Simulation summary

Task: estimate the DFT (PBEsol) result for CaZrO$_2$Se in P4/mmm (remark: without LO-TO splitting).
Answer: highest zone-center phonon frequency 450 cm-1

In experiments on ZrPtGe (Pnma), the volume is 16.91 Å³/atom (295 K, diffraction).
Q: What does PET-MAD-S 1.6 (machine-learned potential) give for ZrPtGe in P$\bar{4}$3m?
A: The volume is 20.6 Å³/atom.

Task: estimate the SevenNet-0 (machine-learned potential) result for NiGaAs in F$\bar{4}$3m.
Answer: formation energy -0.29 eV/atom

Task: estimate the DFT-LDA result for CoNi$_4$Si$_{10}$ in I4/mmm (remark: doubtful: it includes the strain energy of another functional's geometry).
Answer: formation energy -0.43 eV/atom

Task: estimate the SCAN result for Ca6SiGeN2 in Fm-3m.
Answer: theoretical band gap 0.00 eV

Task: estimate the PW91 result for an ultrathin sheet of GeSb$_2$SeTe$_3$.
Answer: mean electron effective mass 0.10 m_e

Q: What does mBJ give for ordered Ge$_{0.5}$Si$_{0.5}$O$_2$ in Cmmm (+1% biaxial strain in the (001) plane)?
A: The mean electron effective mass is 0.39 m_e.

Q: What does DFT (PBEsol) give for ordered K$_{1.5}$Na$_{0.5}$CrO$_4$ in P$\bar{3}$m1 (+2% uniaxial strain along [0001])?
A: The theoretical smallest direct gap is 2.941 eV.

Task: estimate the DFT (PBE) result for HfSi$_2$O$_6$ in C222 (-0.8% biaxial strain in the (100) plane).
Answer: energy relative to the unstrained cell 1.091 meV/atom and mean in-plane stress, positive in tension -1.141 GPa

Q: What does DFT (PBE) give for GeBiSbTe4 in P2?
A: The shortest distance from Bi to its first shell of neighbours is 2.967 Å and the longest distance from Bi to its first shell of neighbours is 3.464 Å.

Q: What does DFT (PBEsol) give for orthorhombic PtSi in Pnma?
A: The density of states within about 0.4 eV of the Fermi level is 0.256 states/eV per atom.

Q: What does DFT (PBE) give for ordered CuIn$_{0.5}$Al$_{0.5}$O$_2$ in P2/m?
A: The volume is 12.3 Å³/atom.